DFT results

We ran DFT-HSE06 on Ba4Y3LuO10 (space group Cm) (-3% biaxial strain in the (010) plane) and found that its calculated VBM–CBM gap is 3.97 eV.
When thortveitite-type indium disilicate (-2% [001] uniaxial strain) is calculated with DFT-r2SCAN, the calculated VBM–CBM gap is 3.61 eV.
When KAgTiF$_{6}$ (space group P312, #149) (in the unit cell of KAgZrF$_{6}$) is calculated with SCAN0, the calculated VBM–CBM gap is 5.78 eV.
When wurtzite MgTe (space group P63mc) (+3% biaxial strain in the (0001) plane) is calculated with DFT-HSE06, the calculated VBM–CBM gap is 2.94 eV. In experiments on unstrained MgTe (β, wurtzite, P63mc), the band gap is 3.49 eV (direct).
When GaAlBP$_{3}$ (space group Imm2, #44) is calculated with rSCAN, the calculated VBM–CBM gap is 1.02 eV.
When Y$_{2}$AuAg$_{3}$ (space group P4mm, #99) is calculated with r2SCAN+rVV10, the calculated VBM–CBM gap is 0.00 eV.
We ran DFT-r2SCAN on WAl (space group P$\bar{1}$, #2) and found that its calculated VBM–CBM gap is 0.00 eV.
When SrVNO$_{2}$ (space group Ima2, #46) is calculated with DFT-HSE06, the calculated VBM–CBM gap is 2.95 eV.
When YNiAs (space group P$\bar{6}$m2, #187) is calculated with DFT-r2SCAN, the calculated VBM–CBM gap is 0.00 eV.
We ran DFT-HSE06 on Ag$_{2}$CdGeS$_{4}$ (space group I$\bar{4}$2m, #121) (+1% [100] uniaxial strain) and found that its calculated VBM–CBM gap is 1.64 eV. In experiments on unstrained Ag2CdGeS4 (Pna21), the band gap is 2.32 eV (UV/vis/NIR diffuse reflectance).
We ran HISS on Sc$_{2}$InAl$_{2}$N$_{5}$ (space group C2/m, #12) (+2% (001) biaxial strain, out-of-plane dimension fixed) and found that its calculated VBM–CBM gap is 3.58 eV.
When Cu2GeTe3 (space group Imm2) (-0.75% uniaxial strain along [001]) is calculated with HISS, the calculated VBM–CBM gap is 0.00 eV.
When WVC2 (space group P31m) (on the lattice of WTiC2) is calculated with DFT-HSE06, the calculated VBM–CBM gap is 0.00 eV.
When In$_{6}$NP$_{2}$As$_{3}$ (space group P3m1, #156) (+2% (0001) biaxial strain, out-of-plane dimension fixed) is calculated with DFT-r2SCAN, the calculated VBM–CBM gap is 0.00 eV.
When Sc$_{5}$GaN$_{6}$ (space group Pmmm, #47) (in the unit cell of Sc$_{5}$InN$_{6}$) is calculated with DFT-HSE06, the calculated VBM–CBM gap is 1.40 eV.
We ran DFT-HSE06 on chalcopyrite lithium indium telluride (space group I$\bar{4}$2d, #122) and found that its calculated VBM–CBM gap is 2.29 eV. When it is measured, the band gap is 1.5 eV (tetragonal, direct).